Compound & Symmetry & System & lab value & Method & Remark & Result \\
\hline
HfCr2C2 & R-3m & on the lattice of HfW2C2 & - & MS-PBEl & - & density of electronic states g(E) within roughly 0.2 eV on either side of the Fermi level 0.583 states/eV per atom; spin polarisation of the electronic states near the Fermi level 36.57 %; maximum atom-resolved spin moment 2.251 μB \\
VHf$_{2}$S$_{2}$Se$_{4}$ & P$\bar{3}$m1, #164 & - & - & HSE06+D3(BJ) & - & maximum atom-resolved spin moment 1.316 μB \\
AlFeMnW & F$\bar{4}$3m, #216 & - & - & WC & - & volume per atom 12.4 Å³ per atom \\
Ta$_{3}$TiB$_{4}$ & Pmm2, #25 & - & - & PBEsol & - & volume per atom 10.9 Å³ per atom \\
L12 TiCo3 & Pm-3m & - & volume = 11.38 Å³/atom (diffraction) & LDA & doubtful & volume per atom 10.6 Å³ per atom \\
PbNiH$_{6}$ & R$\bar{3}$m, #166 & - & - & HSE06+BSE & - & refractive index at 589 nm including excitonic effects 3.348 \\
TiTe & I4$_{1}$md, #109 & - & TiTe (P63/mmc): volume = 20.34 Å³/atom (diffraction) & PET-OMat-S (machine-learned potential) & - & volume per atom 21.4 Å³ per atom \\
Ca4Pd4AlCd & Pmmm & - & - & PET-OMat-S (machine-learned potential) & - & heat of formation -0.70 eV atom⁻¹ \\
Cr$_{5}$RbS$_{8}$ & C2/m, #12 & - & volume = 18.40 Å³/atom (diffraction) & PET-OMat-S (machine-learned potential) & - & volume per atom 19.2 Å³ per atom \\
2H-TaS2 & P63/mmc & - & - & HSEsol & - & calculated band gap E$_{g}$ 0.00 eV \\
NiSn$_{2}$F$_{6}$ & P$\bar{3}$, #147 & spins alternating (0001) planes & - & B3LYP & - & magnetic moment per atom 0.00 Bohr magnetons per atom \\
CdPbF$_{4}$ & P4/mmm, #123 & - & - & PBEsol & - & heat of formation -2.25 eV atom⁻¹ \\
Ni$_{2}$CoGe & P4/mmm, #123 & - & - & SevenNet-l3i5 (machine-learned potential) & - & bulk modulus 193 GPa \\
InS & P41212 & - & InS (Pnnm): volume = 23.29 Å³/atom (diffraction) & PBEsol & - & volume per atom 32.4 Å³ per atom \\
Ir$_4$PdNi & Amm2 & - & - & PBEsol & - & volume per atom 13.7 Å³ per atom \\
C54 Al$_{2}$Ru & - & +2% biaxial strain in the (001) plane, other dimensions held & unstrained Al2Ru (Fddd): band gap = 0.3 eV (polycrystal, 95% dense, Arrhenius fit of resistivity above 500 K) & TASK & - & calculated band gap E$_{g}$ 0.34 eV \\
HgCuAgGeSe$_{4}$ & Aem2, #39 & - & - & PET-OMat-S (machine-learned potential) & - & speed of sound (shear waves, polycrystal) 1.611 km s⁻¹; Debye temperature derived from elastic moduli 182.3 K \\
Al$_{2}$NiCe & Cmcm, #63 & - & - & optB86b-vdW+U+SOC & - & magnetic moment per atom 0.13 Bohr magnetons per atom \\
IrCoCu2Al6 & P3m1 & +6.75% shear strain between [0001] and [1-100] & - & HSE06 & - & density of electronic states g(E) within roughly 0.2 eV on either side of the Fermi level 0.189 states/eV per atom \\
Mn$_{2}$SeTe & Pmmn, #59 & +3% biaxial strain in the (001) plane & - & r2SCAN & not the ground state & longest Mn bond length in the first coordination shell 2.970 angstrom; ε$_{⊥}$ (normal to the (001) plane) -1.982 % \\
Pt$_{5}$Cr & P4/mmm, #123 & - & - & MS1 & doubtful & volume per atom 14.3 Å³ per atom \\
Ga$_{7}$NP$_{3}$As$_{3}$ & R3m, #160 & at 4.5 GPa & - & GFN1-xTB (tight binding) & - & volume per atom 20.4 Å³ per atom \\
MnPd$_{8}$ & I4/mmm, #139 & no spin & - & HSE06 & - & density of electronic states g(E) within roughly 0.4 eV on either side of the Fermi level 0.768 states/eV per atom \\
Mg6FeCoC8 & P-1 & - & - & HSE06 & - & density of electronic states g(E) within roughly 0.4 eV on either side of the Fermi level 0.101 states/eV per atom; spin polarisation of the electronic states near the Fermi level 36.54 %; maximum atom-resolved spin moment 2.076 μB \\
C$_{6}$H$_{6}$ & Pbca, #61 & +2.25% biaxial strain in the (010) plane, other dimensions held & unstrained C6H6 (Pbca): optical gap = 4.7 eV (lowest singlet exciton) & r2SCAN+D3(BJ) & - & calculated band gap E$_{g}$ 4.71 eV \\
Ge2SnSiO8 & Pmmm & -2% uniaxial strain along [001] & - & r2SCAN & - & effective mass of electrons 0.28 m_0 \\
Rh$_{5}$Fe$_{3}$ & P4/mmm, #123 & - & - & r2SCAN+rVV10 & - & density of electronic states g(E) within roughly 0.2 eV on either side of the Fermi level 1.286 states/eV per atom; spin polarisation of the electronic states near the Fermi level -4.30 %; maximum atom-resolved spin moment 3.073 μB \\
NiCoCr$_{4}$B$_{4}$ & Pmmm, #47 & +1% biaxial strain in the (100) plane & - & PBEsol+DMFT & - & calculated band gap E$_{g}$ 0.00 eV \\
NiPtFe$_{3}$Ti & Amm2, #38 & - & - & vdW-DF2 & doubtful & magnetic moment per atom 1.07 Bohr magnetons per atom \\
K$_{2}$LiF$_{6}$ & P$\bar{6}$2m, #189 & - & - & PBEsol+D3(BJ) & doubtful: it includes the strain energy of another functional's geometry & heat of formation -1.65 eV atom⁻¹ \\
Lu2BiO2 & I4/mmm & at 16 GPa & - & WC & - & density of electronic states g(E) within roughly 0.2 eV on either side of the Fermi level 0.105 states/eV per atom \\
SrBa$_{3}$O$_{4}$ & Cmmm, #65 & - & - & PBEsol & - & heat of formation -2.67 eV atom⁻¹ \\